Compound, Space group, System, Method, Result, experimental value
AcGaGe (actinium gallium germanide), P6/mmm, (101̄2) surface plane, r2SCAN, γ_surf 0.8 J/m2, -
Br–Si–NH–Si–CN dimers at +0.5% strain, -, -, PBE, strain and steric energy 0.70 eV per dimer; ionization potential (IP) 6.51 eV, -
NaLaBe4N4, I422, -, r2SCAN, formation energy from the elements -1.1 eV per atom, -
"WS₂:Nb ([Nb] = 10^20.4 cm⁻³, growth temperature 950 °C, anion share 0.85)", -, -, HSE06 defect energies with mass action, log₁₀(p/cm⁻³) 20.40; supersaturation (μ − μ_sat) -0.110 eV, -
B2 AuCd, Pm-3m, -, r2SCAN, mean atomic volume 19 Å³ per atom, volume 18.30 Å³/atom (diffraction)
MgGeBr₄, R3̄m, -, rev-vdW-DF2, density ρ 4.10 g/cc; energy relative to the most stable decomposition products 4 meV/atom, -
SrLa₂Cu₆ intermetallic, P6/mmm, (101̄3) surface plane, r2SCAN, E_vac − EF 3.1 eV, -
delafossite AgCoO2, R-3m, -, r2SCAN, formation energy from the elements -1.0 eV per atom, -
CsPb₂F₅ (cesium lead fluoride), I4/mmm, -, r2SCAN, density ρ 6.89 g/cc; energy relative to the most stable decomposition products 15 meV/atom; E_coh 3.98 eV per atom, -
2H delafossite AuAlO₂, -, -, evGW0 from r²SCAN, minimum vertical QP gap in eigenvalue-only self-consistent GW with fixed W (evGW0) 2.87 eV, -
SrAlSiN₃, Cc, -, "PBEsol ΔSCF, scaled to measurement", predicted lowest Ce³⁺ 4f → 5d excitation energy 2.94 eV, -
antifluorite lithium selenide, Fm3̄m, -, HSE06, computed band gap 3.8 eV, -
CaSn₂P₂ (calcium tin phosphide), R3̄m, -, r²SCAN+rVV10, surface energy weighted by Wulff facet area fractions 0.43 J/m2; Wulff area ratio A_{hkl}/A_total for the dominant form 47 %; Wulff shape flatness 1.68; Wulff shape elongation 1; sphericity of the Wulff shape 0.83; energy of formation of a 5 nm nanocrystal -0.518 eV per atom, -
CsRbNiF₆ (cesium rubidium nickel fluoride), F4̄3m, -, r2SCAN, optical dielectric constant calculated with r2SCAN 2.24, -
CsNaPd4P4, Pmc21, -, r2SCAN, computed band gap 0.0 eV, -
germanium monoxide, Pca2₁, -, vdW-DF3-opt2, magnetic moment per atom 0.0 Bohr magnetons per atom, -
tantalum oxynitride, P2₁, -, r2SCAN, mean atomic volume 11 Å³ per atom, TaON (P21/c): volume 10.76 Å³/atom (diffraction)
tin(IV) fluoride, I4/mmm, -, optB86b-vdW, density ρ 4.83 g/cc; energy relative to the most stable decomposition products -449 meV/atom, "density 4.78 g/cm³ (tetragonal, 298 K)"
BaAgP₇ (barium silver phosphide), P2₁/m, -, r²SCAN+rVV10, computed band gap 1.3 eV, -
sample of ZnTe grown at 1000 °C (anion share 1) with 10^20.3 Li and 10^20.3 S dopant atoms per cubic centimeter, -, -, HSE (33% exact exchange) defect energies in mass action, log₁₀(p/cm⁻³) 19.74; log10 of the compensating charge concentration in cm⁻³ 19.44; log10 of the solid solubility limit in atoms/cm³ 20.50; supersaturation (μ − μ_sat) -0.0358 eV, -
TlInCl₆ (thallium indium chloride), C2, (001) surface plane, "DD-RSH-CAM, with the vacuum from r²SCAN+rVV10", depth of the valence band maximum below the vacuum level from DD-RSH-CAM 9.90 eV; DD-RSH-CAM electron affinity 4.77 eV, -
OsBe₂H₆ (osmium beryllium hydride), Fm3̄m, -, r2SCAN, formation energy from the elements 0.1 eV per atom, -
CeZrOs₄ intermetallic, P3̄m1, -, PBE, mean atomic volume 18 Å³ per atom, -
BaAuBe intermetallic, P6₃/mmc, -, r²SCAN+rVV10, mean atomic volume 25 Å³ per atom, -